infinite-layer LaNiO2 by r2SCAN+U -> a-axis lattice constant 3.984 Å, cell parameter along the c axis 3.339 Å [lab value: a = 3.958, c = 3.363 Å (infinite-layer tetragonal, 300 K, powder XRD)]
alpha-PbAlO(BO3) by MS2 -> a-axis lattice constant 6.979 Å, cell length b 5.742 Å, cell parameter along the c axis 8.012 Å [lab value: a = 6.921, b = 5.713, c = 8.021 Å (diffraction, on the paper's own axes)]
rock-salt TiC by AM05 -> a-axis lattice constant 4.288 Å [lab value: a = 4.327 Å (NaCl type, bulk)]
C15 LaPt2 (Fd-3m) by HSEsol -> a-axis lattice constant 7.735 Å [lab value: a = 7.774 Å (diffraction)]
hcp Er by GGA-PBE -> a-axis lattice constant 3.583 Å, cell parameter along the c axis 5.558 Å [lab value: a = 3.56 Å (hexagonal)]
scheelite-type BaWO4 by optB88-vdW -> a-axis lattice constant 5.644 Å, cell parameter along the c axis 12.718 Å [lab value: a = 5.614, c = 12.715 Å (tetragonal)]
monoclinic Bi3FeMo2O12 by GGA-PBE -> a-axis lattice constant 17.089 Å, cell length b 11.888 Å, cell parameter along the c axis 5.341 Å, β 107.65 deg
monoclinic Bi2MoO6 (P21/c) by revPBE+D3 (remark: D3 may have made this false) -> a-axis lattice constant 17.317 Å, cell length b 22.598 Å, cell parameter along the c axis 5.570 Å, β 90.26 deg
cubic YbAl2 (Fd-3m) by LDA -> a-axis lattice constant 7.696 Å [lab value: a = 7.88 Å (MgCu2 type (C15))]
blue vitriol (CuSO4·5H2O) by GGA-PBEsol -> a-axis lattice constant 5.901 Å, cell parameter along the c axis 10.943 Å, lattice angle α 77.88 deg, β 82.20 deg, unit cell angle ∠(a, b) 73.61 deg [lab value: a = 5.968, b = 6.096, c = 10.637 Å (single crystal, 100 K, single-crystal X-ray diffraction, on the paper's own axes)]
orthorhombic Pb2(VO)3(SeO3)5 (Pnma) by LDA -> a-axis lattice constant 16.180 Å, cell length b 10.553 Å, cell parameter along the c axis 8.870 Å [lab value: a = 17.013, b = 10.71, c = 9.059 Å (293 K, diffraction, on the paper's own axes)]
ZnAs (Pbca) by r2SCAN0 -> a-axis lattice constant 5.644 Å, cell length b 7.250 Å, cell parameter along the c axis 7.557 Å [lab value: a = 5.679, b = 7.277, c = 7.559 Å (powder, X-ray diffraction, on the paper's own axes)]
L12 CrPt3 (Pm-3m) by HSE06+D3 -> a-axis lattice constant 3.852 Å [lab value: a = 3.874 Å (quoted Cr-Cr distance along the cube edge)]
wurtzite CdSe (P63mc) by GGA-PBEsol -> a-axis lattice constant 4.302 Å, cell parameter along the c axis 7.019 Å [lab value: a = 4.298, c = 7.002 Å (wurtzite, 298 K, X-ray diffraction)]
cubic CeIn3 (Pm-3m) by revPBE+D3 -> a-axis lattice constant 4.628 Å [lab value: a = 4.689 Å (powder, graphical extrapolation to 293 K, X-ray diffraction)]
ε-TeI4 by r²SCAN -> a-axis lattice constant 17.373 Å, cell parameter along the c axis 12.081 Å [lab value: a = 16.12, c = 11.2 Å (tetragonal, X-ray diffraction)]
Cu3Au-type HfRh3 by r²SCAN -> a-axis lattice constant 3.912 Å [lab value: a = 3.916 Å (Cu3Au type)]
Heusler Fe2MnSi by revPBE+D3 -> a-axis lattice constant 5.522 Å [lab value: a = 5.671 Å (L2_1)]
L21 Ni2HfAl by revTPSS -> a-axis lattice constant 6.017 Å [lab value: a = 6.081 Å (Cu2MnAl type)]
Cs5P5Se12 (P-4) by PBE+D3 -> a-axis lattice constant 13.812 Å, cell parameter along the c axis 7.534 Å [lab value: a = 13.968, c = 7.546 Å (292 K, diffraction)]
rock-salt EuS by RPBE -> a-axis lattice constant 5.949 Å [lab value: a = 5.968 Å]
tetragonal CeCoIn5 (P4/mmm) by LAK -> a-axis lattice constant 4.804 Å, cell parameter along the c axis 7.616 Å [lab value: a = 4.601, c = 7.54 Å (tetragonal)]
monoclinic BaTe4O9 (C2/c) by GGA-PBEsol -> a-axis lattice constant 19.635 Å, cell length b 4.469 Å, cell parameter along the c axis 22.982 Å, β 111.93 deg
tetragonal ErPO4 (I41/amd) by r2SCAN+D3 -> a-axis lattice constant 6.812 Å, cell parameter along the c axis 5.962 Å [lab value: a = 6.851, c = 5.997 Å (xenotime, single crystal, single-crystal X-ray diffraction)]